Computed values

vacancy-ordered double perovskite rubidium hexaiodoplatinate by GGA-PBEsol -> density 5.398 g cm⁻³, mean nearest-neighbor separation 2.960 Å, a 11.15 Å, average bond length from Rb to its 12 closest atoms 3.945 Å [measured: a = 11.217 Å (diffraction)]
WZrSi2(010) surface (space group Pmc21), film thickness 14.9 Å by optB88-vdW (remark: doubtful: it includes the strain energy of another functional's geometry) -> surface formation energy 1.92 J m-2
R-niobia by GGA-PBE -> a 12.90 Å, lattice constant b 3.835 Å, length of lattice vector c 4.036 Å, density 4.421 g cm⁻³, mean nearest-neighbor separation 1.848 Å, angle between the a and c axes of the conventional cell 90.67 ° [measured: Nb2O5 (phase not stated): density 4.55 g/cm³]
Al2B3N5 (space group C2), (100) surface, 12.5 Å film by GGA-PBE (remark: doubtful: it includes the strain energy of another functional's geometry) -> surface formation energy 2.21 J m-2
aluminum, slab cut parallel to the (0001) plane, ~12 Å thick by GGA-PBEsol -> electron work function 4.18 eV
BiSbSeTe2 (space group P-1), neutral vacancy on the antimony sublattice (V_Sb), 30-atom supercell by r2SCAN+D3(BJ) (remark: doubtful) -> total spin magnetic moment of the cell 0.453 μB, largest atomic spin magnetic moment 0.127 μB
Ca2Mg2CdO5 (space group Immm) by GGA-PBEsol -> average volume per atom 11.8 Å³ per atom
BaPbTi2O6 (space group P4/mmm) by PBEsol0 -> calculated energy gap 3.82 eV
zirconium trichloride (space group P63/mcm), tin dopant on a zirconium site (Sn_Zr), substitution level 1/6 by MACE-MPA-0 (machine-learned potential) (remark: doubtful: it includes the strain energy of another functional's geometry) -> substitution energy 1.98 eV
RbK5Cl6 (space group C2/m), (010) surface, 13.4 Å film by GGA-PBE -> E_vac − E_CBM 1.46 eV
MoReS2Te2(110) surface (space group Imm2), film thickness 15.0 Å by r2SCAN+rVV10 -> average DOS within approximately ±0.2 eV of the Fermi level 0.288 states/eV per atom
B20 NiSi (space group P213), (001) surface, 11.3 Å film by r²SCAN -> electron work function 4.80 eV [measured: NiSi (Pnma): work function 4.84 eV]
CoC2N2S2 (space group C2/m), neutral N vacancy, 28-atom cell by r2SCAN+rVV10 -> mean radial shift ⟨Δr⟩ of the defect's first neighbours (negative if inward) -0.958 Å, maximum host-atom displacement 1.058 Å
zirconium(IV) sulfide (space group P21/c) by GGA-PBE (remark: doubtful: it includes the strain energy of another functional's geometry) -> formation enthalpy -1.51 eV atom⁻¹ [measured: ZrS2 (P-3m1): formation enthalpy -135.3 kcal/mol, or -1.956 eV/atom (298 K)]
B2NP(11-20) surface (space group R3m), film thickness 8.7 Å by GGA-PBE -> surface formation energy 0.38 J m-2
Zn3HgTe4 (space group P-43m) by GGA-PBEsol -> θD from elastic constants 193.6 K
Na2HCl(11-20) surface (space group R-3m), film thickness 5.6 Å by GGA-PBE (remark: doubtful: it includes the strain energy of another functional's geometry) -> surface formation energy 0.32 J m-2
SiGe (space group Pmma), (001) surface, 16.5 Å film, hydrogen-capped by HSE06@PBE -> E_vac − E_CBM 3.51 eV
Al5InGa2Se8, sheet by HSE (remark: doubtful) -> E_vac − E_CBM 3.57 eV
Zr2Co6Cu6P7 (space group Pm), carbon dopant on a phosphorus site (C_P) (site 6 of 7), x_C = 7.14% by GGA-PBE -> a 9.182 Å, lattice constant b 3.572 Å, length of lattice vector c 9.109 Å, avg. dopant–NN distance (7 neighbors) 2.189 Å, relative variation of the volume per atom -1.367 %
InGaAlAs3(100) surface (space group Imm2), film thickness 8.2 Å by HSEsol -> calculated energy gap 1.59 eV
MgZnSe2 (space group P3m1), phosphorus dopant on a selenium site (P_Se) (site 2 of 6), substitution level 1/18 by PET-OMat-S (machine-learned potential) -> substitution energy 2.48 eV
sodium disulfide (space group P31m), neutral vacancy on the sodium sublattice (V_Na) (site 2 of 2), 36-atom supercell, S-rich conditions by MACE-MPA-0 (machine-learned potential) -> defect formation energy 0.33 eV
orthorhombic germanium monosulfide, freestanding sheet, 4-layer by DFT-LDA -> cleavage energy 0.53 J m-2